DFT results

Cd2 S2 Se1 Zn1 (I4mm) was studied in LDA, where its density of electronic states g(E) within roughly 0.2 eV on either side of the Fermi level equals 0.189 states/eV per atom.
Within WC, Au1 Ga4 Pd1 Ti2 (Amm2) (keeping the Sc2PdAuGa4 lattice) is found to have a density of electronic states g(E) within roughly 0.2 eV on either side of the Fermi level of 0.744 states/eV per atom.
Within AM05, Ag7 Al1 (Fmmm) (+4.5% [010]/[100] shear strain) is found to have a density of electronic states g(E) within roughly 0.2 eV on either side of the Fermi level of 0.286 states/eV per atom.
Au1 Cu4 Tb1 (F-43m) was studied in PBEsol (remark: doubtful), where its density of electronic states g(E) within roughly 0.2 eV on either side of the Fermi level equals 1.607 states/eV per atom.
Within MS-B86bl, Sb2B2N3P (R3m) (remark: doubtful: the average over energy may be far from the value at the Fermi level itself, and can even change the other way) is found to have a density of electronic states g(E) within roughly 0.2 eV on either side of the Fermi level of 0.256 states/eV per atom.
Within mBEEF, C4 Fe3 Mn1 (Pmm2) (keeping the MnFe3B4 lattice) (remark: doubtful: a control may not isolate what it is meant to, or may not be quite as described) is found to have a density of electronic states g(E) within roughly 0.2 eV on either side of the Fermi level of 0.427 states/eV per atom, a spin polarization near EF of 6.38 % and a maximum local spin moment of 2.571 μB.
Within HSE03, Bi2 Sc2 Se1 Te1 (P4mm) (under biaxial strain of -1% in the (100) plane) is found to have a density of electronic states g(E) within roughly 0.2 eV on either side of the Fermi level of 0.109 states/eV per atom, an E_strained − E_unstrained of 1.576 meV atom⁻¹ and a direction-averaged in-plane stress σip (positive for tension) of -0.976 GPa.
Within MS-B86bl, Hf3 O2 Te2 Zr1 (P3m1) is found to have a density of electronic states g(E) within roughly 0.2 eV on either side of the Fermi level of 0.539 states/eV per atom.
Within LAK, Cu1 Ni1 P2 Sr2 (P-6m2) is found to have a density of electronic states g(E) within roughly 0.2 eV on either side of the Fermi level of 0.333 states/eV per atom.
Within optB86b-vdW, As1 Fe1 Ni1 (P-62m) (magnetic configuration: parallel) is found to have a density of electronic states g(E) within roughly 0.2 eV on either side of the Fermi level of 0.849 states/eV per atom, a spin polarization near EF of -57.65 % and a maximum local spin moment of 1.549 μB.
Mn3Ge (P63/mmc) (+2.4% uniaxial strain along [1-100]) was studied in AM05, where its density of electronic states g(E) within roughly 0.2 eV on either side of the Fermi level equals 1.273 states/eV per atom, its spin polarization near EF equals 47.61 % and its maximum local spin moment equals 1.461 μB. In experiments on unstrained Mn3Ge (hexagonal, breathing kagome, P63/mmc), the ordered moment is 2.2 μB (for Mn, 10 K, polarized neutron diffraction).
rocksalt CdO (under biaxial strain of +2% in the (001) plane) was studied in revTPSS, where its density of electronic states g(E) within roughly 0.2 eV on either side of the Fermi level equals 0.193 states/eV per atom, its Fermi velocity averaged over the Fermi surface equals 2.290 10⁵ m/s, its E_strained − E_unstrained equals 6.583 meV atom⁻¹ and its direction-averaged in-plane stress σip (positive for tension) equals 3.972 GPa.
Co1 Rh7 (Fm-3m) was studied in mBEEF (remark: not the ground state), where its density of electronic states g(E) within roughly 0.2 eV on either side of the Fermi level equals 1.102 states/eV per atom, its spin polarization near EF equals -14.97 % and its maximum local spin moment equals 2.330 μB.
Bi1 O2 (I41/amd) was studied in TPSS, where its density of electronic states g(E) within roughly 0.2 eV on either side of the Fermi level equals 0.258 states/eV per atom.
Pd4AgGa (Cmmm) was studied in HSE06, where its density of electronic states g(E) within roughly 0.2 eV on either side of the Fermi level equals 0.273 states/eV per atom, its shear modulus (VRH average) equals 36.93 GPa, its modulus of elasticity (Hill average) equals 102.4 GPa, its Voigt-Reuss-Hill Poisson ratio ν_VRH equals 0.387, its longitudinal sound speed in the polycrystalline material equals 4.264 km s⁻¹ and its polycrystalline shear wave velocity equals 1.834 km s⁻¹.
Cr1 Mo1 O6 (P4/mmm) (keeping the WMoO6 lattice) was studied in PBEsol, where its density of electronic states g(E) within roughly 0.2 eV on either side of the Fermi level equals 0.487 states/eV per atom, its spin polarization near EF equals -37.28 % and its maximum local spin moment equals 0.279 μB.
Within AM05, Ga1 Y3 Zn2 (P-3m1) is found to have a density of electronic states g(E) within roughly 0.2 eV on either side of the Fermi level of 0.896 states/eV per atom.
Within r2SCAN, Co3 Ni2 Pt1 W2 (Pmm2) (uniaxial strain ∥ [001]: +1.5%) is found to have a density of electronic states g(E) within roughly 0.2 eV on either side of the Fermi level of 0.724 states/eV per atom, an E_strained − E_unstrained of 1.969 meV atom⁻¹ and an applied uniaxial stress (σ > 0 for tension) of 3.249 GPa.
C5 Mo1 Si4 (R3m) (under biaxial strain of +0.5% in the (0001) plane) was studied in r2SCAN, where its density of electronic states g(E) within roughly 0.2 eV on either side of the Fermi level equals 0.127 states/eV per atom, its E_strained − E_unstrained equals 0.920 meV atom⁻¹ and its direction-averaged in-plane stress σip (positive for tension) equals 2.827 GPa.
Within PBEsol, LaZn2GeC (Cmcm) is found to have a density of electronic states g(E) within roughly 0.2 eV on either side of the Fermi level of 0.410 states/eV per atom.
Within PBEsol, C1 Mn2 (P63/mmc) (keeping the Mn2N lattice) is found to have a density of electronic states g(E) within roughly 0.2 eV on either side of the Fermi level of 0.491 states/eV per atom, a shear modulus (VRH average) of 244.7 GPa, a modulus of elasticity (Hill average) of 600.4 GPa, a single-crystal elastic constant C11 of 639.9 GPa, a single-crystal elastic constant C12 of 195.9 GPa and a single-crystal elastic constant C13 of 197.9 GPa.
Within r2SCAN, TiNb2TaC4 (P2/m) is found to have a density of electronic states g(E) within roughly 0.2 eV on either side of the Fermi level of 0.323 states/eV per atom.
Within r2SCAN, Ge2 Ni1 Ru1 Sr1 (I-4m2) (under biaxial strain of -0.8% in the (100) plane) is found to have a density of electronic states g(E) within roughly 0.2 eV on either side of the Fermi level of 0.330 states/eV per atom, an E_strained − E_unstrained of 1.217 meV atom⁻¹ and a direction-averaged in-plane stress σip (positive for tension) of -1.191 GPa.
C4 Mo1 W2 Zr1 (P2/m) was studied in OFR2, where its density of electronic states g(E) within roughly 0.2 eV on either side of the Fermi level equals 0.469 states/eV per atom.
Tl2AgSb (Amm2) was studied in r2SCAN, where its density of electronic states g(E) within roughly 0.2 eV on either side of the Fermi level equals 0.300 states/eV per atom.
Within LDA, Al1 As1 C2 Hf4 (P-6m2) is found to have a density of electronic states g(E) within roughly 0.2 eV on either side of the Fermi level of 0.441 states/eV per atom.
Within r2SCAN, MgAu5Ag2 (I4/mmm) is found to have a density of electronic states g(E) within roughly 0.2 eV on either side of the Fermi level of 0.276 states/eV per atom.
Nb1 S2 Se2 Sn1 (P-3m1) (+1% (0001) biaxial strain, out-of-plane dimension fixed) was studied in vdW-DF-cx, where its density of electronic states g(E) within roughly 0.2 eV on either side of the Fermi level equals 0.397 states/eV per atom.
Within vdW-DF-C09, Ca1 Cu1 Se4 Zn2 (I-42m) (uniaxial strain ∥ [110]: +2.4%, transverse dimensions constant) (remark: doubtful: the average over energy may be far from the value at the Fermi level itself, and can even change the other way) is found to have a density of electronic states g(E) within roughly 0.2 eV on either side of the Fermi level of 0.981 states/eV per atom.
Fe2 W1 Zn1 (P4/mmm) was studied in PBEsol, where its density of electronic states g(E) within roughly 0.2 eV on either side of the Fermi level equals 0.953 states/eV per atom, its Fermi velocity averaged over the Fermi surface equals 3.011 10⁵ m/s, its spin polarization near EF equals -47.36 % and its maximum local spin moment equals 1.392 μB.
Within HSE06, Cd2Sn2Se3Te (P4mm) is found to have a density of electronic states g(E) within roughly 0.2 eV on either side of the Fermi level of 0.087 states/eV per atom.
Ba1 Ce1 Ge2 (Cmcm) was studied in r2SCAN, where its density of electronic states g(E) within roughly 0.2 eV on either side of the Fermi level equals 1.165 states/eV per atom, its spin polarization near EF equals 69.61 % and its maximum local spin moment equals 1.085 μB.